Cd2ZnTe3 (I-4m2), ε_biax = -3% in the (001) plane
functional: GGA-PBE
mean atomic volume: 32.7 Å³/atom

KYAg8 (C2/m), -4.5% biaxial strain in the (001) plane
functional: GGA-PBEsol
density of states N(E) averaged over approximately EF ± 0.2 eV: 0.365 states/eV per atom

ZrTa3Si2 (Pmc2_1)
functional: GGA-PBEsol
density of states N(E) averaged over approximately EF ± 0.4 eV: 0.592 states/eV per atom

ordered W0.5Mo0.5Se2, isolated sheet, -2% in-plane biaxial strain
functional: GGA-PBE
remark: without LO-TO splitting
maximum zone-center phonon frequency (no LO-TO splitting): 338 1/cm

rock-salt cadmium telluride (Fm-3m)
functional: LDA
computed band gap: 0.00 eV
measured: CdTe (phase not stated): band gap 1.5 eV (rounded value)

NaMgAlO3 (C2/c)
functional: r²SCAN
cell parameter a: 5.507 Å
b: 9.622 Å
cell parameter along the c axis: 5.540 Å
density: 2.989 g/cm^3
⟨dNN⟩: 1.878 Å
conventional unit cell angle β: 112.2 °

cubic boron arsenide, sheared by +1.12% between the [110] and [001] axes
functional: GFN1-xTB (tight binding)
computed band gap: 1.20 eV
measured: unstrained BAs (cubic, F-43m): band gap 1.81 eV

Bi4Ti3O12 (C2/m), at 12 GPa
functional: HSEsol
computed minimum direct band gap: 3.666 eV

KCuVN2 (P-4m2), ε_biax = -1.5% in the (001) plane
functional: LDA
computed band gap: 0.00 eV

SiGa (Fm-3m)
functional: GGA-PBEsol
computed band gap: 0.00 eV

CoNi2Cu (P-6m2)
functional: WC
magnetization M: 0.69 μB/atom

zinc-blende GaSb (F-43m), +1.5% uniaxial strain along [111]
functional: GW (G₀W₀@PBE)
computed minimum direct band gap: 0.920 eV
measured: unstrained GaSb (sphalerite, F-43m): band gap 0.72 eV

In2O3 (C2/m)
functional: r2SCAN+D4
remark: doubtful
harmonic mean of the directional hole effective masses: 3.690 mₑ

Mn3AsC (Pm-3m)
functional: LDA (VWN)
remark: not the ground state
density of states N(E) averaged over approximately EF ± 0.2 eV: 0.989 states/eV per atom
spin polarization near the Fermi level: -10.93 %
maximum atom-resolved spin moment: 0.864 Bohr magnetons

GeSi3 (P3m1)
functional: GFN1-xTB (tight binding)
computed minimum direct band gap: 0.728 eV

EuZnSiSe4 (Ama2), ε_biax = -1% in the (010) plane
functional: LDA
maximum first-shell bond length around silicon: 2.313 Å
out-of-plane strain ε⊥ for the (010) orientation: 0.554 %

LaSbAl2O6 (R3)
functional: GGA-PBE
heat of formation: -2.67 eV/atom

MnFePd3Ni3 (P-4m2), ε_biax = -1% in the (001) plane
functional: GGA-PBEsol
mean atomic volume: 12.4 Å³/atom

Al5GaP6 (P31m), ε_biax = -0.8% in the (0001) plane
functional: GFN1-xTB (tight binding)
mean atomic volume: 21.3 Å³/atom

tetragonal barium peroxide (I4/mmm), sheared by +5.4% between the [001] and [100] axes
functional: PBE0@PBE
computed band gap: 4.74 eV

CdSnF6 (R-3), +3% biaxial strain in the (0001) plane
functional: GGA-PBE
static k value: 5.7

Zn5S2Se2Te (R3m), +1.6% biaxial strain in the (10-10) plane
functional: PET-MAD-S 1.6 (machine-learned potential)
mean atomic volume: 23.0 Å³/atom

TiCrP (P-62m), pressure: 15 GPa
functional: PET-MAD-S 1.6 (machine-learned potential)
mean atomic volume: 11.8 Å³/atom
measured: TiCrP (P-62m) at ambient pressure: volume 12.96 Å³/atom (diffraction)

HfTi3Nb2N6 (P4/mmm)
functional: TPSS
remark: doubtful: it includes the strain energy of another functional's geometry
heat of formation: -1.56 eV/atom

TiSnS4 (P-3m1)
functional: PBE+D3(BJ)
mean atomic volume: 20.4 Å³/atom

MoZr4N5 (C2/m), using the HfZr4N5 cell parameters
functional: LDA (VWN)
computed band gap: 0.00 eV

WTiO4 (Cmmm), pressure: 2 GPa
functional: GGA-PBEsol
maximum first-shell bond length around tungsten: 2.010 Å
ΔV/V: -0.759 %

wurtzite CdSe (P63mc), -1.6% biaxial strain in the (0001) plane
functional: PET-MAD-S 1.6 (machine-learned potential)
remark: without LO-TO splitting
maximum zone-center phonon frequency (no LO-TO splitting): 189 1/cm

HgMg5Te6 (Cm)
functional: GGA-PBEsol
mean atomic volume: 33.6 Å³/atom

PbCd3Se4 (R3m)
functional: optB88-vdW
computed minimum direct band gap: 0.910 eV

zirconium silicate (ZrSiO4) (P6_3mc), (0001) biaxial strain, ε∥ = +3%, ε⊥ = 0
functional: GGA-PBEsol
computed band gap: 5.05 eV
measured: unstrained ZrSiO4 (body-centred tetragonal, I41/amd): band gap 6.5 eV (approximate experimental value)

ZrSiCSn (Pmm2)
functional: GGA-PBE
mean atomic volume: 18.9 Å³/atom